Computed values

monoclinic GeO7Ti3 (P21/m) by DFT-HSE06 -> calculated Eg (direct) 3.28 eV, calculated SOC-corrected band gap 2.94 eV
monoclinic BrCaMnO2 (C2/m) by DFT-HSE06 -> calculated Eg (direct) 2.97 eV
cubic Br8CoLi6 (Fm-3m) by DFT-HSE06 -> calculated Eg (direct) 3.83 eV
Na6PdCl8 (Fm-3m) by DFT-HSE06 -> calculated Eg (direct) 2.68 eV
hexagonal Ba2NbO6Rh (P63/mmc) by DFT-HSE06 -> calculated Eg (direct) 3.14 eV, calculated SOC-corrected band gap 2.97 eV
triclinic Cr3NiO24P6 (P1) by DFT-HSE06 -> calculated Eg (direct) 0.72 eV
Sr3NiAs2 (Pnma) by DFT-HSE06 -> calculated Eg (direct) 0.48 eV, calculated SOC-corrected band gap 0.48 eV, calculated lowest direct bandgap including spin-orbit interaction 0.48 eV
triclinic C12H16MoO6S4 (P-1) by r2SCAN+rVV10 -> calculated Eg (direct) 2.64 eV
monoclinic C15H11AsOS2 (Cc) by DFT-HSE06 -> calculated Eg (direct) 3.33 eV, calculated SOC-corrected band gap 3.28 eV
cubic F3GaV (Pm-3m) by DFT-HSE06 -> calculated Eg (direct) 1.82 eV
monoclinic Cs2O6PtSe2 (C2/m) by DFT-HSE06 -> calculated Eg (direct) 3.40 eV, calculated SOC-corrected band gap 3.28 eV, calculated lowest direct bandgap including spin-orbit interaction 3.30 eV
trigonal Cl8Mn2NaTl3 (P-3m1) by r2SCAN+U+rVV10 -> calculated Eg (direct) 4.08 eV, calculated SOC-corrected band gap 3.64 eV
orthorhombic CsCu3Er2S5 (Cmcm) by DFT-HSE06 (remark: 4f levels left out) -> calculated Eg (direct) 2.47 eV
monoclinic CsCu2F7 (C2/c) by DFT-HSE06 -> calculated Eg (direct) 3.37 eV, calculated SOC-corrected band gap 3.33 eV
monoclinic Ba2EuO6Pu (P21/c) by DFT-HSE06 -> calculated Eg (direct) 3.12 eV
2H-MoTe2 (P63/mmc) by GW (G0W0@r2SCAN) -> calculated Eg (direct) 1.28 eV, spectral weight of the quasiparticle peak at the VBM 0.73, quasiparticle renormalization factor Z at the CBM 0.74, calculated SOC-corrected band gap 1.05 eV, calculated lowest direct bandgap including spin-orbit interaction 1.20 eV [measured: smallest direct gap 1.06 eV (spectroscopic ellipsometry), band gap 0.85 eV (ionic gate spectroscopy)]
cubic Cl6K2Ni (Fm-3m) by DFT-HSE06 -> calculated Eg (direct) 1.54 eV, calculated SOC-corrected band gap 1.49 eV
trigonal FeHoO6Te (P-31c) by r2SCAN+U (remark: 4f levels left out) -> calculated Eg (direct) 2.85 eV, calculated SOC-corrected band gap 2.81 eV
triclinic C20H20MnN2O8 (P-1) by DFT-HSE06 -> calculated Eg (direct) 2.36 eV
Mg3WO6 (R-3) by DFT-HSE06 -> calculated Eg (direct) 4.91 eV, calculated SOC-corrected band gap 4.74 eV, calculated lowest direct bandgap including spin-orbit interaction 4.86 eV
orthorhombic AgF5Ti (Immm) by DFT-HSE06 -> calculated Eg (direct) 3.45 eV, calculated SOC-corrected band gap 3.31 eV
triclinic Cl24CuGa6Sb7Te8 (P-1) by DFT-HSE06 -> calculated Eg (direct) 1.98 eV, calculated SOC-corrected band gap 1.64 eV, calculated lowest direct bandgap including spin-orbit interaction 1.64 eV
NaLi2AsF6 (R3) by DFT-HSE06 -> calculated Eg (direct) 6.89 eV, calculated SOC-corrected band gap 6.81 eV
Sr2YRhO6 (Fm-3m) by DFT-HSE06 -> calculated Eg (direct) 1.19 eV
monoclinic Rb2SSe2V (C2/m) by DFT-HSE06 -> calculated Eg (direct) 2.16 eV, calculated SOC-corrected band gap 2.00 eV
Rb3UNp3S8 (R-3m) by DFT-HSE06 -> calculated Eg (direct) 1.35 eV
Cs2CoVS4 (Fddd) by DFT-HSE06 -> calculated Eg (direct) 1.65 eV
triclinic C13H12Cl2N4OS (P-1) by DFT-HSE06 -> calculated Eg (direct) 3.91 eV, calculated SOC-corrected band gap 3.88 eV
monoclinic NbRbS4Sr (P21/m) by r2SCAN+rVV10 -> calculated Eg (direct) 2.46 eV
Na2RaFeV2O8 (C2/m) by DFT-HSE06 -> calculated Eg (direct) 2.32 eV, calculated SOC-corrected band gap 2.20 eV
BaAmF5 (C2/c) by DFT-HSE06 -> calculated Eg (direct) 3.82 eV
monoclinic Al2S3 (C2/m) by DFT-HSE06 -> calculated Eg (direct) 2.72 eV, calculated SOC-corrected band gap 2.65 eV [measured: Al2S3 (P61): band gap 4.1 eV; Al2S3 (wurtzite): band gap 4.1 eV (298 K)]